DFT results

At the r2SCAN+rVV10 level, GeBi2Te4 [R3m] shows a cell volume per atom of 32.6 Å³ per atom. Measurements on GeBi2Te4 (R-3m) find a volume of 29.61 Å³/atom (diffraction).

According to PET-MAD-S 1.6 (machine-learned potential), In4P3Sb [P-43m] has a cell volume per atom of 27.8 Å³ per atom.

At the r²SCAN level, PaC2 [I4/mmm] shows a cell volume per atom of 13.3 Å³ per atom.

According to r²SCAN, RbSrAu10 [P6/mmm] has a cell volume per atom of 21.6 Å³ per atom.

At the PET-OMat-S (machine-learned potential) level, Nb3MoO6 [R3] shows a cell volume per atom of 11.9 Å³ per atom.

According to LDA, Ta2O5 [Cmmm] has a cell volume per atom of 13.6 Å³ per atom. Measurements on Ta2O5 (Pmmm) find a volume of 12.73 Å³/atom (diffraction).

At the PET-OMat-S (machine-learned potential) level, BaZnO2 [P3_121] shows a cell volume per atom of 17.6 Å³ per atom. In the lab, BaZnO2 (P3121) shows a volume of 17.00 Å³/atom (diffraction).

According to r²SCAN, ZnCd3Ge2Si2O12 [P1] has a cell volume per atom of 9.6 Å³ per atom.

According to PET-OMAD-S (machine-learned potential), In2GaP3 [P3m1] has a cell volume per atom of 23.6 Å³ per atom.

At the LDA level, La2NiSi3 [P-6m2] shows a cell volume per atom of 19.9 Å³ per atom.

According to SevenNet-l3i5 (machine-learned potential), GaAlIn2O6 [R3] has a cell volume per atom of 11.0 Å³ per atom.

According to PET-OMAD-S (machine-learned potential), CdHg7Zn2Te10 [P1] has a cell volume per atom of 33.1 Å³ per atom.

At the PBEsol level, ZnGeTe3 [Pm] shows a cell volume per atom of 27.5 Å³ per atom.

At the PBEsol level, Ca2Ti2MnO8 [C2/m] shows a cell volume per atom of 11.8 Å³ per atom.

According to PBEsol, wurtzite ZnSe [P63mc] has a cell volume per atom of 22.3 Å³ per atom. Measurements on it find a volume of 22.39 Å³/atom (diffraction).

At the PBEsol level, L12 FeNi3 [Pm-3m] shows a cell volume per atom of 10.6 Å³ per atom. Experimentally, it has a volume of 11.14 Å³/atom (diffraction).

According to PET-OMat-S (machine-learned potential), WPdSi [P-62m] has a cell volume per atom of 14.5 Å³ per atom.

According to RPBE, W [Im-3m] has a cell volume per atom of 16.3 Å³ per atom. As measured, W (Im-3m) has a volume of 15.85 Å³/atom (diffraction).

At the PBEsol level, Sr4AlGa3Ge4 [P-6m2] shows a cell volume per atom of 24.3 Å³ per atom.

According to SevenNet-0+D3(BJ) (machine-learned potential), BiAsF10 [P4/m] has a cell volume per atom of 15.8 Å³ per atom.

According to PBE, NaAgP4Bi2Se12 [P1] has a cell volume per atom of 28.2 Å³ per atom.

At the MACE-MPA-0 (machine-learned potential) level, MgZnRh4O8 [F-43m] shows a cell volume per atom of 11.6 Å³ per atom.

According to PBEsol+D3(BJ), InAl2N3 [Cm] has a cell volume per atom of 11.9 Å³ per atom.

At the PET-OMAD-S (machine-learned potential) level, HfTiSi4 [Amm2] shows a cell volume per atom of 14.9 Å³ per atom.